Simulation summary

MGGAC predicts that a ZrTiPdIn(110) slab [P4mm] (film thickness 6.4 Å) has a vacuum work function of 4.2 eV.
DFT (r2SCAN) gives a Fe₄ZnGa(110) slab [C2/m] (film thickness 14.0 Å) a surface energy σ of 2.3 J/m^2.
DFT (r2SCAN) predicts that the neutral Hᵢ defect in Au₂Al [I4₁/amd] (periodic cell with 30 atoms) has a density of states N(E) averaged over approximately E_F ± 0.4 eV of 0.272 states/eV per atom.
DFT (PBEsol) predicts that a Cs₃RbK₂Sb₂(112̄0) slab [P3m1] (film thickness 9.2 Å) (remark: doubtful: the gap is so narrow that the bands may be crossed or inverted) has a calculated band gap of 0.0 eV.
DFT (r2SCAN) gives the neutral C_B defect in RbBC₄N₄ [I4₁/a] (vs. pure elements, 40 atoms/cell) a formation energy of 5.3 eV.
TM predicts that wolframite-type NiMoO₄ [P2/c] (remark: not the ground state) has a largest atomic spin magnetic moment of 1.586 μB. As measured, NiMoO4 (C2/m) has an ordered moment of 1.62 μB (for Ni, 1.5 K, neutron powder diffraction).
DFT (r2SCAN) gives the Mn_Ru defect in half-Heusler VRuSb (substitution level 1/8) (remark: doubtful) a total spin moment m_s of the cell of 1 μB and a largest atomic spin magnetic moment of 2.601 μB.
hybrid DFT (HSE06) predicts that the As_Bi defect (site 2 of 4) in GeBi₄S₇ [Cm] (substitution level 1/12) (remark: doubtful: it includes the strain energy of another functional's geometry) has a ΔE_sub of 0.5 eV.